Calculated properties

[PET-OMat (a learned potential that was trained on PBE), at its own relaxed structure and not DFT's] CsCl-type CsI (space group Pm-3m): volume = 51.0 Å³/atom [measured: volume 47.62 Å³/atom (diffraction)]
[HSE06] Cs2Hg3I8 (space group Cm, No. 8) (remark: it relaxed far from the starting structure): volume = 51.5 Å³/atom [measured: volume 45.23 Å³/atom (294 K, diffraction)]
[revPBE+D3] Ag4V2O7 (space group Pbca): volume = 13.7 Å³/atom
[vdW-DF-cx] TlCr5Se8 (space group C2/m): volume = 19.9 Å³/atom [measured: volume 20.76 Å³/atom (diffraction)]
[B3LYP] cubic CsPbCl3 (space group Pm-3m): volume = 38.9 Å³/atom [measured: volume 35.22 Å³/atom (diffraction)]
[r²SCAN-L] Pd2Al (space group Pnma): volume = 14.6 Å³/atom
[AM05] α-FeP4: volume = 14.0 Å³/atom [measured: FeP4 (C2221): volume 14.13 Å³/atom (diffraction)]
[PBE+D3] TiB (space group Pnma): volume = 10.3 Å³/atom [measured: volume 10.67 Å³/atom (diffraction)]
[AM05] MAX-phase CGeTi2: volume = 12.9 Å³/atom
[AM05] CsSmGeSe4 (space group P212121): volume = 31.9 Å³/atom [measured: volume 31.04 Å³/atom (298 K, diffraction)]
[PBEsol] alpha-CdO4S: volume = 12.3 Å³/atom [measured: volume 12.12 Å³/atom (diffraction)]
[r²SCAN+D4] CrB-type YSi (space group Cmcm): volume = 21.6 Å³/atom
[SCAN] NaCl-type SYb: volume = 21.1 Å³/atom [measured: volume 22.87 Å³/atom (diffraction)]
[BEEF-vdW] NiSc (space group Pm-3m, No. 221): volume = 16.0 Å³/atom [measured: volume 15.94 Å³/atom (diffraction)]
[r²SCAN+D3] B6LaNi12 (space group Cmc21, No. 36): volume = 10.0 Å³/atom [measured: volume 10.37 Å³/atom (diffraction)]
[vdW-DF2] Cr2O12S3 (space group R-3, No. 148): volume = 13.1 Å³/atom [measured: volume 12.30 Å³/atom (diffraction)]
[r²SCAN+rVV10, at 300 K with vibrations] gamma-CuI (space group F-43m, No. 216): volume = 27.1 Å³/atom [measured: volume 27.74 Å³/atom (diffraction)]
[HSEsol] EuPO4 (space group P21/c): volume = 11.5 Å³/atom [measured: volume 11.57 Å³/atom (diffraction)]
[SCAN] wakefieldite (O4VY): volume = 13.2 Å³/atom [measured: volume 13.28 Å³/atom (diffraction)]
[HSEsol] GdPd3 (space group Pm-3m): volume = 16.9 Å³/atom [measured: volume 16.98 Å³/atom (diffraction)]
[RPBE] Cs2MgGe3Se8 (space group P212121) (remark: it relaxed far from the starting structure): volume = 39.7 Å³/atom [measured: volume 30.95 Å³/atom (293 K, diffraction)]
[BEEF-vdW] α-BeH2 (space group Ibam): volume = 8.5 Å³/atom [measured: volume 8.09 Å³/atom (diffraction)]
[HSEsol] Fe2P (space group P-62m, No. 189): volume = 12.1 Å³/atom [measured: volume 11.46 Å³/atom (diffraction)]
[r²SCAN+rVV10] GdRh2 (space group Fd-3m, No. 227): volume = 17.5 Å³/atom